Calculated properties

Crystal	Space group	System	Theory	Remark	Result	experimental value
Ga3AlN4	P3m1	neutral Ga vacancy (site 2 of 3), 32-atom cell	LDA	doubtful: the moment doesn't fit the electron count, so bands are partly filled on this k-mesh	net magnetic moment of the simulation cell (spin only) 1.617 μB; largest on-site spin moment 0.350 μB	-
SnBiSbSe$_{4}$	R3m	nanosheet, 1 layer	vdW-DF-cx	doubtful	conduction band minimum below the vacuum level 5.07 eV	-
matlockite-type BiOI	-	nanosheet, 1 layer	LDA	-	conduction band minimum below the vacuum level 5.07 eV	-
PbBr$_{2}$	Cmce	nanosheet, 3 layers	HSE06@PBE	-	ionisation energy 7.45 eV	-
LaCr$_{2}$BO$_{6}$	R32	neutral Cr on the La site, 40-atom cell, from the pure elements	MS2	doubtful: it includes the strain energy of another functional's geometry	defect formation energy 2.98 eV	-
Sn$_{3}$S$_{4}$Se$_{2}$	Cm	nanosheet, 2 layers	LDA	doubtful	ionisation energy 6.05 eV	-
Zr$_{5}$CN$_{4}$	R$\bar{3}$m	-	PBEsol	-	electronic density of states near the Fermi level (within about 0.4 eV) 0.285 states/eV per atom	-
In$_{2}$O$_{3}$	-	thin (0001)-oriented layer, about 10 Å thick, with Y for the outermost In	HSE06@PBE	-	conduction band minimum below the vacuum level 1.62 eV	-
rosiaite-type PbSb$_{2}$O$_{6}$	-	neutral Pb self-interstitial, 27-atom cell, from the pure elements	PBE	-	defect formation energy 2.51 eV	-
Sr2ZrTiO6	I4/m	(100) surface, 5.7 Å film	PBE	-	surface energy 0.82 J m⁻²	-
YF$_{3}$	Pnma	substitutional Ti impurity at the Y site, 25% Ti	BLYP	-	net magnetic moment of the simulation cell (spin only) 1 μB; largest on-site spin moment 0.914 μB	-
ordered HfGe$_{0.5}$Si$_{0.5}$O$_{4}$	I$\bar{4}$	neutral Hf monovacancy (site 1 of 2), 24-atom cell	PBE	-	mean outward NN displacement Δr around the defect 0.202 Å; maximum host-atom displacement 0.462 Å	-
PbSnSTe(11$\bar{2}$0) surface	R3m	8.8 Å film	PBE	-	average nearest-neighbor distance 2.768 Å; film thickness measured between the outermost atomic centers 6.901 Å; minimum nearest-neighbour distance 2.631 Å	-
beta-tridymite SiO$_{2}$	P6$_{3}$/mmc	-	rSCAN	doubtful: it includes the strain energy of another functional's geometry	E$_{form}$ -3.05 eV atom⁻¹	SiO2 (α quartz, P3121): formation enthalpy -911 kJ/mol (298.15 K)
ε-Cu$_{3}$Sn	Pmmn	-	PBEsol	-	volume per atom 13.9 Å³/atom	volume 14.05 Å³/atom (diffraction)
Ga$_{2}$AlSb$_{3}$(0 1 0) surface	Imm2	19.5 Å film	PBEsol	-	surface energy 0.55 J m⁻²	-
GaAl$_{5}$N$_{6}$	P31m	substitutional As impurity at the N site (site 1 of 3), 1 in 18	TPSS	-	theoretical maximum gap around the Fermi energy 2.311 eV; theoretical E$_{LUMO}$ − E$_{HOMO}$ 2.311 eV	-
ordered W$_{0.5}$Mo$_{0.5}$Si$_{2}$	C2/m	-	MACE-MPA-0 (machine-learned potential)	-	volume per atom 13.5 Å³/atom	-
W$_{6}$RhPt	P4/mmm	-	PBE	-	electronic density of states near the Fermi level (within about 0.4 eV) 0.839 states/eV per atom	-
WMoAs2I2	-	sheet	LDA	-	E$_{form}$ -0.06 eV atom⁻¹	-
rock-salt InN	-	-	PBEsol	-	unit cell dimension a 4.648 Å; calculated density 8.523 g cm⁻³; average nearest-neighbor distance 2.324 Å; minimum nearest-neighbour distance 2.324 Å	InN (P63mc): density 6.88 g/cm³
YAuSn	-	thin (10$\bar{1}$0)-oriented layer, about 8 Å thick, with Ge for the outermost Sn	PBEsol	-	theoretical E$_{gap}$ 0.00 eV	-
ScNbSi$_{4}$	Amm2	-	SevenNet-l3i5 (machine-learned potential)	-	bulk elastic modulus 136 GPa	-
NbSiC$_{2}$(10$\bar{1}$0) surface	P6$_{3}$mc	11.0 Å film	LDA	-	E$_{vac}$ − E$_{F}$ 4.45 eV	-
Si$_{3}$GeSn$_{2}$	Imm2	-	PBEsol	-	lowest optical-branch frequency at the BZ center (negative for an imaginary mode) 56.90 cm^-1	-
columbite TiO$_{2}$(0 1 0) surface	-	11.0 Å film	PBE	-	ionisation energy 7.12 eV	TiO2 (anatase, I41/amd): ionisation energy 7.3 eV (valence band maximum relative to vacuum)
ordered HgSe$_{0.5}$S$_{0.5}$	P$\bar{4}$m2	-	LDA	-	calculated density 8.033 g cm⁻³; average nearest-neighbor distance 2.560 Å; average distance between Se and its 4 nearest neighbours 2.625 Å; average distance between S and its 4 nearest neighbours 2.538 Å	-
TiZrGe2Si2	F222	-	PBEsol	-	theoretical E$_{gap}$ 0.00 eV	-
Mg4GeSiO8	Ima2	Ag substituting for Mg (site 1 of 4), 1 in 8	LDA	doubtful	net magnetic moment of the simulation cell (spin only) 0.998 μB	-
GaBP2	R3m	neutral Cu interstitial, under +1.6% of biaxial strain in the (0001) plane ({111} on the underlying cubic axes), 28-atom cell	PBE	doubtful: the moment doesn't fit the electron count, so bands are partly filled on this k-mesh	theoretical maximum gap around the Fermi energy 0.330 eV; theoretical E$_{LUMO}$ − E$_{HOMO}$ 0.000 eV	-
In$_{2}$Ga(0 1 0) surface	Fmmm	7.2 Å film	PBEsol	-	average nearest-neighbor distance 3.010 Å; film thickness measured between the outermost atomic centers 4.998 Å; minimum nearest-neighbour distance 2.978 Å	-
hcp Ag(10$\bar{1}$0) surface	-	7.5 Å film	SCC-DFTB (tight binding)	-	electronic density of states near the Fermi level (within about 0.2 eV) 0.332 states/eV per atom	-